Computed values

Experiment gives Cs2HfCl6 (Fm-3m) an optical gap of 5.6 eV (powder, photoluminescence excitation maximum of the intrinsic 375 nm emission).
Task: estimate the WC result for Cs2HfCl6 [Fm-3m].
Answer: computed electronic band gap 4.18 eV

Task: estimate the rigid-ion Morse (force field) result for zinc metatitanate [Pm$\bar{3}$m] (pressure: 8 GPa) (remark: without LO-TO splitting).
Answer: ω$_{max}$(Γ) 836 cm-1

Task: estimate the GW (G₀W₀@PBE) result for ZrGeSi$_2$O$_8$ [C2/m] ((001) biaxial strain, ε = +1.6%).
Answer: computed minimum direct band gap 4.854 eV

Task: estimate the GGA-PBE result for W$_3$Cr$_2$Si$_3$ [Cmcm].
Answer: heat of formation -0.01 eV/atom

Q: What does HSE06@PBE give for aluminum oxychloride [Pmmn] (under uniaxial strain of +2% in the [100] direction)?
A: The computed electronic band gap is 7.10 eV.

In experiments on CaZn2Sb2 (P-3m1), the volume is 25.50 Å³/atom (diffraction).
Task: estimate the GGA-PBEsol result for CaZn$_2$Sb$_2$ [P$\bar{3}$m1].
Answer: mean atomic volume 24.9 Å3/atom

Task: estimate the GGA-PBEsol result for InB$_3$P$_4$ [P$\bar{4}$3m].
Answer: mean atomic volume 14.6 Å3/atom

Q: What does PW91 give for CrMoN2 [P-3m1] (on the lattice of NbMoN2)?
A: The density of states within about 0.2 eV of the Fermi energy is 0.731 states/eV per atom, the near-E$_F$ spin polarization is 35.17 % and the maximum site-projected spin moment is 1.263 μ_B.

Task: estimate the r²SCAN result for SnHfO$_4$ [P$\bar{4}$2$_1$m] (under uniaxial strain of +1.5% in the [110] direction).
Answer: computed minimum direct band gap 3.272 eV

Q: What does GLLB-SC give for anti-K2NiF4-type Ca$_4$Sb$_2$O ((001) biaxial strain, ε = +0.8%)?
A: The hole effective mass m$_h$* harmonically averaged over directions is 0.331 mₑ.

Task: estimate the r2SCAN+rVV10 result for Be$_{12}$Co [I4/mmm].
Answer: density of states within about 0.4 eV of the Fermi energy 0.154 states/eV per atom

Q: What does GGA-PBE give for orthorhombic bismuth trifluoride?
A: The computed electronic band gap is 4.62 eV.

Q: What does PBEsol+U give for SrLaZnTaO$_6$ [F$\bar{4}$3m]?
A: The mean atomic volume is 12.7 Å3/atom.

Task: estimate the LDA result for ordered Si$_{0.5}$Sn$_{0.5}$ [Pm$\bar{3}$m].
Answer: heat of formation 0.53 eV/atom

Q: What does GGA-PBEsol give for CoNiGeSi [Pm] (+1% uniaxial strain along [001])?
A: The maximum distance from Ge to its first-shell neighbors is 2.625 Å and the mean transverse strain ε$_{trans}$ is -0.394 %.

Task: estimate the GFN1-xTB (tight binding) result for B$_2$NP [R3m] (under uniaxial strain of +1.6% in the [0001] direction) (remark: without LO-TO splitting).
Answer: ω$_{max}$(Γ) 923 cm-1

Experiment gives unstrained Mo3Os (Pm-3n) a volume of 15.34 Å³/atom (diffraction).
Q: What does r²SCAN give for A15 Mo3Os [Pm-3n] (+2.4% biaxial strain in the (001) plane)?
A: The mean atomic volume is 15.8 Å3/atom.

Task: estimate the PET-OMAD-S (machine-learned potential) result for cubic Laves phase yttrium dialuminide.
Answer: mean atomic volume 19.8 Å3/atom

Q: What does GGA-PBEsol give for MnCo$_6$Pt [P4/mmm] ((100) biaxial strain, ε = +0.75%)?
A: The net magnetization is 1.24 μB per atom.

Task: estimate the GGA-PBE result for AuNi$_4$In$_3$ [P$\bar{6}$m2].
Answer: net magnetization 0.22 μB per atom

Task: estimate the rigid-ion Morse (force field) result for Sr$_2$ZrTiO$_6$ [Fm$\bar{3}$m].
Answer: wavenumber of the lowest-lying optical phonon at the Brillouin zone centre (negative if imaginary) -74.22 cm-1

In experiments on unstrained HfSiO4 (amorphous), the band gap is 6.0 eV.
Task: estimate the HSE06@PBE result for hafnium silicate [Cmmm] (under uniaxial strain of +0.75% in the [001] direction).
Answer: computed electronic band gap 3.73 eV

Task: estimate the GGA-PBE result for a 2D sheet of HfSSe (biaxially strained in plane by +2.4%) (remark: without LO-TO splitting).
Answer: ω$_{max}$(Γ) 289 cm-1

As measured, CaTiO3 (perovskite, Pnma) has a = 3.8 Å (pseudocubic cell, true symmetry lower, on the paper's own axes). As measured, unstrained CaTiO3 (Pnma) has a density of 4.1 g/cm³ (293 K).
Q: What does r²SCAN give for orthorhombic CaTiO3 [Pnma] (+1% biaxial strain in the (001) plane)?
A: The lattice constant a is 5.516 Å, the unit cell dimension b is 7.716 Å, the c lattice constant is 5.334 Å, the crystal density is 3.978 g/cm3, the average nearest-neighbour interatomic distance is 2.042 Å and the min. Ti–1NN distance is 1.962 Å.